Calculated properties

| crystal | symmetry | system | method | remark | result | measured |
|---|---|---|---|---|---|---|
| zinc-blende gallium monoarsenide | - | - | DD-RSH-CAM | - | theoretical fundamental gap at the DD-RSH-CAM level 1.62 eV | band gap = 1.5 eV (300 K) |
| monoclinic Cd₃Ga₂Te₆(001) slab | C2, #5 | - | r2SCAN+rVV10 | - | surface energy per unit area 0.43 J/m² | - |
| CsCl-type LaIn(321) slab | - | - | DFT-r2SCAN | - | work function φ 3.08 eV | - |
| orthorhombic BaInF₅ | P2₁2₁2₁, #19 | - | DFT-r2SCAN | - | net spin moment 0.00 μB/atom | - |
| monoclinic HfZr₄O | C2/c, #15 | - | r2SCAN+rVV10 | - | theoretical energy band gap 0.00 eV | - |
| chernovite (yttrium orthoarsenate) | - | interstitial S atom (Sᵢ) | DFT-r2SCAN | with the framework broken | binding energy for single-S insertion -3.76 eV | - |
| Ba15MnSn8Te24 | P1 | - | HSEsol | the magnetic order is undecided | maximum on-site magnetic moment 4.56 Bohr magnetons; Js 0.03 T | - |
| hexagonal FeTa₃S₆ | P6₃22, #182 | - | r2SCAN+U | - | net spin moment 0.35 μB/atom | - |
| rhombohedral ordered Hg₀.₅Cd₀.₅Se₀.₅S₀.₅ | R3m, #160 | interstitial Li atom (Liᵢ) | a hydrogen-like model (on r2SCAN's band mass) | a hydrogen-like estimate | depth of the donor charge transition level from the CBM 0.00 eV; deepest defect level measured from the nearest band edge 0.00 eV | - |
| tetragonal PuPd₈ | I4/mmm, #139 | - | DFT-r2SCAN | - | crystallographic density Dx 12.63 g/cc; E_hull (compound itself excluded from the hull) -30 meV per atom; cohesive energy (E_coh) 4.38 eV per atom; DOS at the Fermi level 0.64 per eV per atom | - |
| rhombohedral PtGe₆₄(011̄2) slab | R3̄m, #166 | - | DFT-PBEsol | - | surface energy per unit area 0.94 J/m² | - |
| TiTaC | P3m1 | (10-13) surface | DFT-r2SCAN | - | surface energy per unit area 2.50 J/m² | - |
| La2Zn5In | Amm2 | - | DFT-PBEsol | - | net spin moment 0.00 μB/atom | - |
| tetragonal dichromium boride(211) slab | - | nonmagnetic calculation | DFT-r2SCAN | - | surface energy per unit area 3.63 J/m² | - |
| wurtzite indium monoantimonide | - | - | RPBE | relaxed again to a volume 9% larger than its try's | RPBE adsorption energy of CO -0.03 eV; RPBE adsorption energy of COOH 0.65 eV; ΔE_CO* − ΔE_COOH* calculated with RPBE -0.68 eV | - |
| orthorhombic Na₃MoO₄ | Pmn2₁, #31 | - | r2SCAN+U | - | modulus of rigidity (G) 14 GPa; modulus of elasticity 37 GPa | - |
| CuPtAsS2 | Cmc21 | - | DFT-r2SCAN | - | modulus of rigidity (G) 53 GPa; modulus of elasticity 137 GPa | - |
| tetragonal Ca₂MgIn₈ | P4/mmm, #123 | - | DFT-r2SCAN | - | heat of formation -0.30 eV per atom | - |
| cubic Cu₃AsS₄ | P4̄3m, #215 | - | DFT-HSE06 | - | theoretical direct band gap 1.18 eV; theoretical energy gap including spin-orbit interaction 1.14 eV | Cu3AsS4 (Pmn21): smallest direct gap = 1.44 eV (optical and photocurrent spectra); Cu3AsS4 (enargite, Pmn21): band gap = 1.3 eV |
| orthorhombic GeS2 | Fdd2 | - | r2SCAN+rVV10, harmonic | - | lowest zone-centre optical mode frequency calculated with r2SCAN (negative if imaginary) 37 1/cm; r2SCAN maximum zone-center phonon frequency without the nonanalytic correction 434 1/cm; softest cell-doubling zone-boundary phonon in r2SCAN (imaginary frequencies given as negative) 17 1/cm; largest-magnitude imaginary frequency in the r2SCAN phonon spectrum (shown as negative, 0 if none) 0 1/cm; highest frequency in the r²SCAN phonon dispersion 442 1/cm; ⟨ωph⟩ (r2SCAN) 236 1/cm | - |
| tetragonal Hf₃SiO₈(001) slab | I4̄2m, #121 | - | band alignment (HSE06, as a correction to r2SCAN) | about 0.4 eV more on a face of like energy | ΔEc relative to GaAs (HSE06) 1.42 eV; HSE06 barrier min(Φe, Φh) for injection from GaAs at the most stable surface 1.42 eV | - |
| orthorhombic LiAg₃Au₃(171) slab | Cmmm, #65 | - | DFT-r2SCAN | - | work function φ 4.48 eV | - |
| Na4TeO5 | P-1 | - | DD-RSH-CAM with spin-orbit coupling | - | theoretical DD-RSH-CAM Eg(min. direct) − Eg(fundamental) 0.13 eV | - |
| monoclinic Y₃U₂O₁₀ | C2/m, #12 | - | r2SCAN+U | - | average volume per atom 12.6 Å³/atom | - |